DFT results

Ti5VSn2O2 (Amm2) | PET-OMat-S (machine-learned potential) (remark: doubtful: it relaxed to a cell whose proportions differ from the given one's by over 8%) | volume: 15.1 Å³/atom
rock-salt indium(III) nitride | CHGNet 0.3.0 (machine-learned potential) | volume: 13.2 Å³/atom [expt.: InN (P63mc): volume = 15.39 Å³/atom (diffraction)]
trigonal Ti₃PO₂ (P3̄m1, no. 164) | r2SCAN | lattice constant a: 3.169 Å | lattice constant c: 7.920 Å | density: 4.981 g/cm³ | mean distance to the nearest neighbour: 2.211 Å
orthorhombic Se (selenium) (Cmme, no. 67), at 6 GPa | r²SCAN+rVV10 | volume: 21.7 Å³/atom [expt.: Se (P21/c) at ambient pressure: volume = 29.25 Å³/atom (150 K, diffraction)]
monoclinic ordered SrMg₀.₅Hg₁.₅ (Cm, no. 8), on the lattice of Sr2MgIn3 | HSE06 | calculated band gap: 0.00 eV
trigonal Ga₂Al₂PAs₃ (P3m1, no. 156), -1% uniaxial strain along [0001] | PET-OMAD-S (machine-learned potential) | volume: 22.0 Å³/atom
rhombohedral Ti₅Al₂C₃ (R3̄m, no. 166), +1% uniaxial strain along [11-20] | HSE06 | volume: 13.1 Å³/atom
monoclinic Ti₂CoAl₄ (Cm, no. 8) | r2SCAN | lattice constant a: 9.975 Å | lattice constant b: 3.029 Å | lattice constant c: 6.943 Å | density: 4.204 g/cm³ | mean distance to the nearest neighbour: 2.560 Å | β of the conventional cell: 98.60 °
Ti2MoRh (Pm-3m) | vdW-DF3-opt1 | formation energy: -0.55 eV/atom
monoclinic TiMo₄ (C2/m, no. 12), +2% biaxial strain in the (010) plane | PBEsol | density of states within about 0.2 eV of the Fermi level: 0.616 states/eV per atom | energy relative to the unstrained cell: 12.76 meV/atom | mean in-plane stress, positive in tension: 6.754 GPa
Ca5Ga2As4 (Cmce) | PBEsol | volume: 28.3 Å³/atom
zinc-blende beryllia | PBEsol | calculated smallest direct gap: 7.417 eV [expt.: BeO (wurtzite, P63mc): band gap = 10.6 eV]